DFT results

AlY₄SiNO₈ (space group P2₁/c, no. 14) / PBEsol / volume 13.3 Å³/atom [experimental value: volume 13.43 Å³/atom (300 K, diffraction)]
intermetallic ZrCu₄Zn (space group F4̄3m, no. 216) / HSE12 / volume 13.9 Å³/atom
intermetallic GaBi (space group I4/m, no. 87), at 4 GPa / r²SCAN / volume 24.3 Å³/atom
chalcostibite CuSbS₂, at 4.5 GPa / r²SCAN / volume 19.5 Å³/atom [experimental value: CuSbS2 (Pnma) at ambient pressure: volume 20.70 Å³/atom (diffraction)]